Calculated properties

* Fe6PtPd5 in P4/mmm, -2.4% uniaxial strain along [100], other dimensions held: PBE net magnetization 1.61 μB per atom
* TiTaWAl9 in Fmm2: PBE average volume per atom 15.6 Å³ per atom
* Sc2CO5 in Imm2: SevenNet-l3i5+D3(BJ) (machine-learned potential) ΔHf -2.49 eV per atom
* SrZrN2 in P4/nmm, external pressure of 20 GPa: r2SCAN average volume per atom 14.9 Å³ per atom
* tetragonal indium monotelluride: WC average volume per atom 30.6 Å³ per atom [lab value: InTe (Fm-3m): volume = 29.22 Å³/atom (diffraction)]
* Hg5Se4Te in I-4m2, -3% uniaxial strain along [001]: r2SCAN average volume per atom 30.7 Å³ per atom
* Th3Ge2 in P4/mbm, -2.25% (001) biaxial strain: PET-OMat-S (machine-learned potential) (remark: without LO-TO splitting) top zone-centre optical mode 188 cm⁻¹
* ZrVSiGe in Pm: PBEsol mass density 6.388 g/cc, ⟨dNN⟩ 2.526 Å, unit-cell parameter a 5.121 Å, lattice parameter b 3.730 Å, c-axis lattice parameter 6.617 Å, cell angle beta (conventional cell) 92.49 degrees
* HfSSe in P3m1: PBE+D3(BJ) average volume per atom 22.9 Å³ per atom
* HgZnS2 in P63mc: PET-OMat-S (machine-learned potential) ΔHf -0.44 eV per atom
* PtSSe, atomically thin sheet, +3% in-plane biaxial strain: r2SCAN E_vac − E_CBM 4.63 eV
* In2PAs in R3m: PBE+D3(BJ) total energy with respect to the Cm structure 2.42 meV/atom
* rock-salt hafnium nitride in Fm-3m: PBE density of states within about 0.2 eV of the Fermi energy 0.315 states/eV per atom, avg. Fermi velocity vF 10.55 10⁵ m/s, shear modulus (VRH average) 162.2 GPa, Young's modulus E in the Hill approximation 405.5 GPa, elastic constant C11 584.3 GPa, elastic constant C12 113.3 GPa [lab value: shear modulus = 141 GPa (isotropic average), Young's modulus = 420 GPa (ceramic, 298 K, 5% porosity), C11 = 679 GPa (295 K, neutron scattering), C12 = 119 GPa (rock salt)]
* MnFePtNi in Cmmm: LDA (remark: doubtful: it includes the strain energy of another functional's geometry) ΔHf 0.08 eV per atom
* olivine lithium nickel phosphate: PET-OMat-S (machine-learned potential) (remark: not the ground state) average volume per atom 10.1 Å³ per atom [lab value: volume = 9.81 Å³/atom (diffraction)]
* PtCoO2 in R-3m, -4.5% strain along the [11-20] axis, no transverse cell relaxation: PBEsol (remark: doubtful) strain-induced change in total energy 27.91 meV/atom